DFT results

AuAlSe2 (I-42d) | PBEsol (remark: doubtful: the gap is so narrow that the bands may be crossed or inverted) | theoretical band gap 0.0 eV
B2 CoGa (Pm-3m), +0.75% biaxial strain in the (111) plane | HSE06 | theoretical band gap 0.0 eV
C₆H₄Se₄ (P2₁/c) | M08-HX | theoretical band gap 4.4 eV
SrCo4P3 (P4/mmm), on the lattice of SrRh4P3 | HSEsol | theoretical band gap 0.0 eV
rocksalt gallium monophosphide | HSEsol+SOC | theoretical band gap 0.0 eV [lab value: GaP (F-43m): band gap = 2.26 eV (300 K)]
DyPtPb (F-43m), on the lattice of DyAuPb | PBEsol+SOC | theoretical band gap 0.0 eV
Cs₂LiCrH₆ (P-3m1), ferromagnetic (0001) planes stacked antiferromagnetically | HSE06 | theoretical band gap 4.6 eV
CrRh₂Te₄ (C2/m), ε_biax = -3% in the (100) plane | PBEsol | theoretical band gap 0.0 eV
Au₂ZnGeSe₄ (Pmn2₁) | SCAN0 | theoretical band gap 2.1 eV
VNi (P4/mmm) | HISS | theoretical band gap 0.0 eV
MnRhPt6 (I4/mmm) | v2-sregTM | theoretical band gap 0.0 eV
ilmenite lithium metaniobate | PBE0 | theoretical band gap 6.4 eV [lab value: LiNbO3 (R3c): optical gap = 3.8 eV (single crystal, approximate, absorption edge at 330 nm)]
Au₂HfSSe₂ (C2/m) | OFR2 | theoretical band gap 0.4 eV
C15 HfW2 (Fd-3m) | HSE06 | theoretical band gap 0.0 eV
InAl4PSb4 (I-4), at 0.5 GPa | HSE06 | theoretical band gap 1.8 eV
TiSn₂S₆ (P-31m) | HSE06 | theoretical band gap 1.0 eV
thallium antimony ditelluride (TlSbTe₂) (R-3m), 3 GPa | r2SCAN (remark: doubtful: the gap is so narrow that the bands may be crossed or inverted) | theoretical band gap 0.1 eV
pyrochlore gadolinium stannate | HSE06 | theoretical band gap 4.4 eV [lab value: band gap = 4.9 eV (experimental value quoted from Pei et al.)]
Pb₂LiCuS₂F₂ (P-4m2), ε_biax = -1.2% in the (001) plane | HSE06 | theoretical band gap 2.1 eV
Ba₂HfNbO₆ (Fm-3m), ε_biax = +3% in the (111) plane | TASK | theoretical band gap 0.0 eV
TiZrTaSe6 (P3m1), +3% biaxial strain in the (0001) plane | HSE06 | theoretical band gap 0.0 eV
C10H8N2S2 (P21/c), at 2 GPa | HSE06+D3 | theoretical band gap 3.5 eV
Ag₆CdAl (P4/mmm) | HSE06 | theoretical band gap 0.0 eV
CuGaSiSe₄ (Aem2) | PBEsol | theoretical band gap 0.4 eV
Au₂SnBi (P3m1), in the unit cell of Cu₂SnBi | PBEsol | theoretical band gap 0.0 eV
Ca2FeBiO6 (C2/m) | PBEsol+DMFT (remark: not the ground state) | theoretical band gap 1.0 eV
dolomite (CaMgC₂O₆), +0.8% strain applied along the [11-20] axis | GW (G0W0 from r2SCAN) | theoretical band gap 8.7 eV
ordered Cd₀.₅Hg₀.₅Se (P4/mmm), 1.5 GPa | r2SCAN | theoretical band gap 0.0 eV
K2CoTe2 (Ibam), no spin | TM | theoretical band gap 0.0 eV
arsenic(II) sulfide (AsS) (C2/c) | HSE06+D3(BJ) | theoretical band gap 2.4 eV [lab value: AsS (P21/c): band gap = 2.4 eV (single crystal, photoconductivity threshold)]
YSc₆InN₈ (C2/m), ε_biax = +3% in the (001) plane | PBE0 | theoretical band gap 2.2 eV
Ge₂Bi₂Te₅ (Cm), ε_biax = +0.8% in the (100) plane | WC | theoretical band gap 0.2 eV